DFT results

We ran GGA-PBE on W7Mo [C2/m] (uniaxial strain ∥ [010]: +1.6%, transverse dimensions constant) and found that its mean nearest-neighbour distance is 2.753 Å, its minimum first-shell distance around W is 2.753 Å and its largest W–ligand distance in the first coordination shell is 2.784 Å.

We ran PET-OMAD-S (machine-learned potential) on HfWC2 [P4/mmm] and found that its volume is 11.1 Å^3/atom.

We ran PBE+D3(BJ) on MoVS4 [P-3m1] (+1% uniaxial strain along [1-100]) and found that its mean transverse strain ε_trans is -0.188 %.

When Sr2PbTiO6 [P4/mmm] is calculated with GGA-PBEsol, the c33 is 287.4 GPa, the c44 is 69.07 GPa, the Poisson's ratio (Voigt–Reuss–Hill average) is 0.268, the longitudinal acoustic velocity (polycrystalline average) is 6.332 km s⁻¹, the polycrystalline transverse sound velocity is 3.563 km s⁻¹ and the Debye temperature from elastic wave velocities is 496.3 K.

When Sr3Mn2O8 [R-3m] is calculated with r²SCAN, the harmonic mean of the directional hole effective masses is 2.225 m_0 and the highest spin magnetic moment among all atomic sites is 1.681 μB.

We ran EAM (force field) on TiCu [P-6m2] (remark: doubtful: it relaxed to a cell whose proportions differ from the given one's by over 8%) and found that its incompressibility is 97 GPa.

When Sr2TiNbO6 [P4/mmm] is calculated with r²SCAN (remark: without LO-TO splitting), the highest-frequency Γ mode without LO–TO splitting is 740 1/cm.

We ran PET-OMAD-S (machine-learned potential) on InAuP2 [R3m] and found that its heat of formation is 0.07 eV atom⁻¹.

We ran GGA-PBE on BeAl2P2S [P-6m2] (same cell size and shape as BeSc2P2S) and found that its conduction-band effective mass is 0.42 m_0.

When a nanosheet of Zr2SSe2Te (+1% equibiaxial in-plane strain) is calculated with DFT-LDA, the calculated energy band gap is 0.00 eV.

We ran WC on NiAs-type CrTe (remark: doubtful: it includes the strain energy of another functional's geometry) and found that its heat of formation is -0.02 eV atom⁻¹.

When PbGeSSe [Pm] is calculated with DFT-LDA (remark: doubtful: it includes the strain energy of another functional's geometry), the heat of formation is -0.37 eV atom⁻¹.

When alpha-PbO2-type SnO2 is calculated with r2SCAN+D3(BJ), the lowest optical phonon frequency at Γ (imaginary shown as negative) is 144.8 1/cm, the average high-frequency dielectric constant is 4.181 and the n_avg (long-wavelength limit, mean over directions) is 2.045. Experimentally, SnO2 (P42/mnm) has a refractive index of 1.997 (at 589 nm). Experimentally, SnO2 (rutile, P42/mnm) has an electronic permittivity of 3.92 (low temperature).

When Mo2SeTe3 [P-6m2] (-1% biaxial strain in the (0001) plane) is calculated with PBE0@PBE, the calculated energy band gap is 1.44 eV.

We ran HSE06@PBE on a sheet of SnSSe (+1.5% uniaxial strain in its plane, at right angles to a shortest lattice vector, other dimensions held) and found that its calculated energy band gap is 1.61 eV.

We ran GGA-PBE on Ti3NbN4 [I4/mmm] (under biaxial strain of +1% in the (110) plane, other dimensions fixed) and found that its electronic density of states near the Fermi level (within about 0.2 eV) is 0.460 states/eV per atom, its energy difference ΔE with respect to the unstrained lattice is 3.535 meV atom⁻¹ and its avg. in-plane stress (+ = tension) is 6.523 GPa.

We ran r²SCAN on a sheet of AlCl3 (+2% biaxial strain in its plane) and found that its VBM depth below vacuum is 8.38 eV.

We ran rSCAN on ZrSe2 [Fm-3m] (remark: doubtful) and found that its electronic density of states near the Fermi level (within about 0.2 eV) is 0.267 states/eV per atom.

We ran GGA-PBE on Co3Cu2 [C2/m] (+1.6% biaxial strain in the (100) plane) and found that its electronic density of states near the Fermi level (within about 0.2 eV) is 1.007 states/eV per atom, its spin polarization around the Fermi energy is -68.73 % and its highest spin magnetic moment among all atomic sites is 1.620 μB.

We ran GGA-PBEsol on CrN [I4/mmm] (under 10 GPa) and found that its lattice constant a is 2.857 Å, its c lattice constant is 4.023 Å, its density ρ is 6.674 g/cm³ and its mean nearest-neighbour distance is 2.012 Å. In experiments on CrN (cubic, Fm-3m) at ambient pressure, the density is 6.14 g/cm³ (theoretical density).

When wurtzite AlP (shear strain of +3.38% between the [11-20] and [0001] directions) is calculated with AM05, the calculated energy band gap is 1.79 eV. In experiments on unstrained AlP (phase not stated), the band gap is 2.5 eV (rounded value).

We ran PBE+U on SrVF7 [P21/m] and found that its lattice constant a is 4.882 Å, its lattice parameter b is 7.232 Å, its c lattice constant is 6.694 Å and its ∠(a, c) of the conventional cell is 95.30 deg.

We ran r²SCAN on In5N2As3 [C2] and found that its volume is 22.4 Å^3/atom.

When Ba2ZrTiO6 [P4/mmm] (+0.8% [110] uniaxial strain) is calculated with r²SCAN, the calculated energy band gap is 2.20 eV. Experimentally, unstrained Ba2ZrTiO6 (alloy, Pm-3m) has a band gap of 3.3 eV (diffuse reflectance).

When TaNbC2 [Pmm2] is calculated with optB86b-vdW (remark: doubtful: it includes the strain energy of another functional's geometry), the heat of formation is -0.25 eV atom⁻¹.

We ran GGA-PBEsol on GeCuPF [P4/mmm] and found that its volume is 14.5 Å^3/atom.

We ran GGA-PBEsol on SnPbSi [Cm] and found that its average distance from the Pb site to its 4 nearest neighbors is 2.834 Å.

We ran HSE06@PBE on AlNbO4 [Imm2] (under biaxial strain of +3% in the (001) plane, other dimensions fixed) and found that its calculated energy band gap is 5.61 eV.

When Sr2SnZrO6 [Pmm2] is calculated with GGA-PBEsol, the conduction-band effective mass is 0.32 m_0.

We ran AM05 on GeSi5N8 [R-3m] (at 12 GPa) and found that its conduction-band effective mass is 0.33 m_0.

We ran GFN1-xTB (tight binding) on SiSn [P6_3mc] and found that its c44 is 18.78 GPa, its Poisson's ratio (Voigt–Reuss–Hill average) is 0.342, its hardness (Vickers, empirical estimate) is 3.394 GPa, its longitudinal acoustic velocity (polycrystalline average) is 4.591 km s⁻¹, its polycrystalline transverse sound velocity is 2.251 km s⁻¹ and its Debye temperature from elastic wave velocities is 249.4 K.

We ran GGA-PBE on Pr2Mn5Si4 [Fmmm] and found that its heat of formation is -0.37 eV atom⁻¹.